Sr2ScAu4Ga3 (space group P-4m2, tetragonal), neutral gold on the gallium site (5-fold site), 30-atom simulation cell / r2SCAN / average outward displacement of the defect's nearest neighbors 0.194 Å / maximum host-atom displacement 0.227 Å
Pt2Se3Te (space group Pm, monoclinic) / rVV10 / volume 23.0 Å3/atom
ZrTi3Ge3Si5 (space group P2, monoclinic), arsenic incorporated on the germanium sublattice (next to 2 Ge, 3 Si, 3 Ti and 2 Zr), substitution level 1/9 / PBEsol / ΔE_sub -0.43 eV
SrAl, film with its surfaces parallel to the (11-20) planes, around 9 Å in thickness / r2SCAN / electronic density of states near the Fermi level (within about 0.2 eV) 1.008 states/eV per atom
BaYCuSe3(010) (space group P21/m, monoclinic), 8.2 Å thick film / HSE06 / computed direct band gap 2.616 eV
Fr2RbLuF6(110) (space group Fm-3m, cubic), 13.6 Å thick film / vdW-DF2 / computed direct band gap 4.224 eV
Li2SeI6 (space group R-3, rhombohedral) / r2SCAN+D3(BJ) / volume 33.1 Å3/atom
In2Ge2O7 (space group Fd-3m, cubic), nickel incorporated on the indium sublattice, substitution level 1/8 / r2SCAN / computed largest spacing between adjacent energy levels near the Fermi level 1.233 eV / computed energy gap between occupied and unoccupied states 0.353 eV; vs observed: undoped In2Ge2O7 (C2/m): band gap = 4.43 eV
InBi (space group P4/nmm, tetragonal), magnesium incorporated on the indium sublattice, substitution level 1/16 / r2SCAN (remark: doubtful: it includes the strain energy of another functional's geometry) / ΔE_sub -0.27 eV
Ba2LuBiO6 (space group C2/m, monoclinic), neutral vacant oxygen site (4-fold site), 30-site supercell, all Δμ = 0 relative to the elemental phases / PBEsol / formation energy 2.57 eV
Ga2AlAs2Sb (space group Pm, monoclinic), neutral vacant arsenic site (site 4 of 4), 24-site supercell, all Δμ = 0 relative to the elemental phases / r2SCAN / formation energy 3.75 eV
Li3SbNi2O6 (space group C2/m, monoclinic) / r2SCAN0 / computed largest spacing between adjacent energy levels near the Fermi level 5.701 eV / computed energy gap between occupied and unoccupied states 5.701 eV / max. atomic spin moment m_s 1.764 μ_B; vs observed: ordered moment = 1.62 μB (for Ni, at a low temperature, by neutron diffraction, on a powder)
2H-SiC (space group P63mc, hexagonal), iridium incorporated on the silicon sublattice, 4.17% Ir doping / r2SCAN+D3(BJ)-ATM / net spin magnetic moment per cell 1 μ_B / max. atomic spin moment m_s 0.272 μ_B
SrRu2O6 (space group P-31m, trigonal), yttrium incorporated on the ruthenium sublattice, 16.7% Y doping / HSE06 / computed largest spacing between adjacent energy levels near the Fermi level 1.343 eV / computed energy gap between occupied and unoccupied states 0.000 eV / net spin magnetic moment per cell 1 μ_B / max. atomic spin moment m_s 2.005 μ_B; vs observed: undoped SrRu2O6 (P-31m): band gap = 0.4 eV (single crystal, 10 K, Ru L3 RIXS)
LaCsSTe (space group R3m) / HSE06 / volume 37.7 Å3/atom
Ta10CuPd (space group P-1) / LDA (remark: doubtful: it includes the strain energy of another functional's geometry) / ΔE_mix vs. C2/m Ta5Cu and C2/m Ta5Pd 7.046 meV per atom